Simulation summary

Q: What does LDA give for MgZnTe2 (P-4m2)?
A: The CBM effective mass is 0.11 m₀.

Task: estimate the GGA-PBEsol result for tetragonal Sr3HfSnO7 (I4mm).
Answer: CBM effective mass 0.43 m₀

Task: estimate the GGA-PBE result for NaLaHf2O6 (I-42m) (remark: doubtful).
Answer: CBM effective mass 1.44 m₀

Q: What does GGA-PBE give for Ta2S5 (Pbam)?
A: The CBM effective mass is 0.40 m₀.

Q: What does GGA-PBEsol give for Zn2SnO4 (Pbam) (+0.5% biaxial strain in the (001) plane)?
A: The CBM effective mass is 0.16 m₀.
Experimentally, unstrained Zn2SnO4 (Fd-3m) has an electron mass of 0.23 m_e.

Task: estimate the r²SCAN result for orthorhombic GeO2 (Pccn).
Answer: CBM effective mass 0.40 m₀

Q: What does GGA-PBE give for Rh2O3 (R-3c) (+1.5% biaxial strain in the (10-10) plane)?
A: The CBM effective mass is 2.41 m₀.

Q: What does LDA give for trigonal LiInS2 (P3m1)?
A: The CBM effective mass is 0.16 m₀.

Q: What does GLLB-SC give for monoclinic Be2MgZn2O5 (Cm)?
A: The CBM effective mass is 0.43 m₀.

Q: What does GGA-PBEsol give for InAlO3 (R3)?
A: The CBM effective mass is 0.28 m₀.

Q: What does r2SCAN+rVV10 give for tetragonal Ba2TiSnO6 (P4/mmm) (+1% uniaxial strain along [001])?
A: The CBM effective mass is 0.39 m₀.

Task: estimate the GGA-PBEsol result for rhombohedral AsIn3O6 (R3).
Answer: CBM effective mass 2.92 m₀

Task: estimate the vdW-DF-cx result for InGaS2 (P-6m2).
Answer: CBM effective mass 0.15 m₀

Task: estimate the r²SCAN result for monoclinic MgZn6O7 (C2/m) (-1.2% uniaxial strain along [010]).
Answer: CBM effective mass 0.24 m₀

Q: What does GGA-PBE give for ilmenite-type MgSnO3 (R-3)?
A: The CBM effective mass is 0.30 m₀.

Q: What does rSCAN give for Tl3SbS3 (R3m)?
A: The CBM effective mass is 0.41 m₀.
Experimentally, it has an electron mass of 0.12 m_e (10 K, from exciton line shapes in wavelength-modulated reflection).